Calculations on SnSi2O6 (C2) with DFT-PBE yield a conduction-band effective mass of 0.59 m_e.

Calculations on TaVN2 (P-6) with DFT-PBEsol yield a formation energy of -1.29 eV/atom.

With DFT-PBE, we obtain for SnGeSi6 (R3m) a Voigt–Reuss–Hill shear modulus of 51.60 GPa, an aggregate Young's modulus Y (VRH) of 126.1 GPa, a C11 of 150.6 GPa, a C12 of 41.96 GPa and a C13 of 34.41 GPa.

With PBE+U, we obtain for RbMgFeF$_{6}$ (Imma) a highest spin moment of any atom of 4.430 μ_B.

Calculations on InB$_{7}$N$_{8}$ (Cmm2) with GFN1-xTB (tight binding) (remark: doubtful: it relaxed to a cell whose proportions differ from the given one's by over 8%) yield a V/N of 11.3 A^3/atom.

Calculations on Ga2BP3 (P3m1) with DFT-PBEsol yield a bulk elastic modulus of 100 GPa.

Calculations on Mg$_{7}$Al (P$\bar{6}$m2) with LAK yield a mean density of states in a window of roughly ±0.2 eV centred on E$_{F}$ of 0.381 states/eV per atom.

Calculations on TaC (P63mc) (started as P63mc (form 1)) with PET-OMAD-S (machine-learned potential) yield a V/N of 13.8 A^3/atom. Experimentally, TaC (Fm-3m) has a volume of 11.04 Å³/atom (diffraction).